{"compound": "Pb2GeSi5", "space_group": "Cmm2", "method": "DFT (LDA)", "remark": "doubtful", "D(E) averaged from about 0.2 eV below to about 0.2 eV above E_F [states/eV per atom]": 0.082}
{"compound": "scandium silver copper chloride Sc2AgCuCl8", "space_group": "No. 81", "system": "+4.5% (110) biaxial strain, out-of-plane dimension fixed", "method": "DFT-PBEsol", "remark": "doubtful", "harmonic average of the effective mass of holes over crystal directions [m_0]": 7.468}
{"compound": "Ga3P2As", "space_group": "No. 119", "method": "DFT-PBE", "c13 [GPa]": 48.63, "c33 [GPa]": 115.6, "c44 [GPa]": 59.45, "VRH Poisson's ratio": 0.227, "empirical Vickers hardness estimate [GPa]": 7.174, "longitudinal sound velocity v_l (polycrystalline) [km s⁻¹]": 5.527}
{"compound": "hexagonal BN", "system": "relaxed from P63/mmc", "method": "GW (G0W0@PBE)", "theoretical VBM–CBM gap [eV]": 5.12, "experimental value": "band gap = 5.9 eV (hexagonal)"}
{"compound": "AlScTe2H2", "space_group": "No. 25", "system": "pressurized to 4 GPa", "method": "DFT-PBEsol", "D(E) averaged from about 0.2 eV below to about 0.2 eV above E_F [states/eV per atom]": 0.196}
{"compound": "ZnHgS2", "space_group": "P3m1", "method": "PET-OMat-S (machine-learned potential)", "remark": "without LO-TO splitting", "ω_max(Γ) [cm-1]": 308}
{"compound": "GeSi3O8", "space_group": "No. 10", "system": "uniaxial [100] strain of -1.6%", "method": "HSE06@PBE", "theoretical lowest direct bandgap [eV]": 5.991}
{"compound": "europium palladium phosphide Eu6Pd6P17", "space_group": "No. 217", "method": "PBE+U", "V/N [Å³ per atom]": 20.1}
{"compound": "CTi3O8", "space_group": "No. 160", "method": "DFT-PBEsol", "theoretical lowest direct bandgap [eV]": 2.759}
{"compound": "Pd6Ge2Si", "space_group": "No. 174", "method": "DFT-PBEsol", "D(E) averaged from about 0.2 eV below to about 0.2 eV above E_F [states/eV per atom]": 0.210, "VRH shear modulus G [GPa]": 47.38, "modulus of elasticity (Hill average) [GPa]": 130.6, "c11 [GPa]": 243.0, "c12 [GPa]": 153.9, "c13 [GPa]": 166.4}
{"compound": "C15b Laves phase SnCu4Mg", "system": "uniaxial [110] strain of -2%", "method": "PET-OMat-S (machine-learned potential)", "energy relative to the unstrained structure [meV/atom]": 2.680, "uniaxial stress σ (positive in tension) [GPa]": -3.008}
{"compound": "cubic TiBaO3", "space_group": "No. 221", "system": "(111) plane strained biaxially by +2.4%", "method": "DFT-PBE", "V/N [Å³ per atom]": 13.6, "experimental value": "unstrained TiBaO3 (Pm-3m): volume = 12.89 Å³/atom (diffraction)"}
{"compound": "Pd3Ni4", "space_group": "R-3m", "system": "spins ferromagnetic", "method": "DFT (LDA)", "D(E) averaged from about 0.4 eV below to about 0.4 eV above E_F [states/eV per atom]": 1.622, "spin polarization P close to the Fermi level [%]": -49.55, "maximum local spin moment [μ_B]": 0.711}
{"compound": "SnSiGe2", "space_group": "No. 160", "method": "PET-MAD-S 1.6 (machine-learned potential)", "V/N [Å³ per atom]": 25.0}
{"compound": "lead calcium chloride Pb2CaCl6", "space_group": "No. 139", "method": "DFT-r2SCAN", "V/N [Å³ per atom]": 29.2}
{"compound": "hafnium aluminum carbide Hf5Al2C3", "space_group": "No. 166", "method": "PET-OMat-S (machine-learned potential)", "VRH shear modulus G [GPa]": 106.7, "modulus of elasticity (Hill average) [GPa]": 258.2, "c11 [GPa]": 301.3, "c12 [GPa]": 76.12, "c13 [GPa]": 74.36, "c33 [GPa]": 283.8}
{"compound": "BiFeSe3", "space_group": "R3m", "method": "RPBE", "D(E) averaged from about 0.2 eV below to about 0.2 eV above E_F [states/eV per atom]": 0.685, "spin polarization P close to the Fermi level [%]": -43.64, "maximum local spin moment [μ_B]": 2.456}
{"compound": "cesium lutetium silver iodide Cs2LuAgI6", "space_group": "No. 225", "method": "PBE+D3", "harmonic average of the effective mass of holes over crystal directions [m_0]": 0.487}
{"compound": "rocksalt YSe", "space_group": "No. 225", "method": "WC", "D(E) averaged from about 0.2 eV below to about 0.2 eV above E_F [states/eV per atom]": 0.517, "mean magnitude of the group velocity on the Fermi surface [10⁵ m/s]": 8.163}
{"compound": "Ba2CuO2Cl", "space_group": "R-3m", "system": "+2% biaxial strain in the (0001) plane, other dimensions held", "method": "DFT-PBEsol", "energy relative to the unstrained structure [meV/atom]": 6.177, "average in-plane stress (tensile positive) [GPa]": 2.143}
{"compound": "intermetallic Fe5Co4Pd", "space_group": "No. 123", "system": "(001) plane strained biaxially by +1%", "method": "PET-OMat-S (machine-learned potential)", "V/N [Å³ per atom]": 12.0}
{"compound": "magnesium indium oxide MgIn2O4", "space_group": "No. 227", "system": "cell parameters taken from CdIn2O4", "method": "DFT-PBEsol", "lowest zone-center optical phonon frequency (negative if imaginary) [cm-1]": 86.54, "orientationally averaged electronic relative permittivity ε_r,∞": 4.202, "mean long-wavelength refractive index": 2.050, "n_e − n_o": 0.000}
{"compound": "TiSiO4", "space_group": "No. 65", "system": "uniaxial [001] strain of +4.5%", "method": "revPBE", "theoretical VBM–CBM gap [eV]": 1.09}
{"compound": "covellite CuS", "method": "PET-MAD-S 1.6 (machine-learned potential)", "V/N [Å³ per atom]": 16.8, "experimental value": "volume = 16.97 Å³/atom (diffraction)"}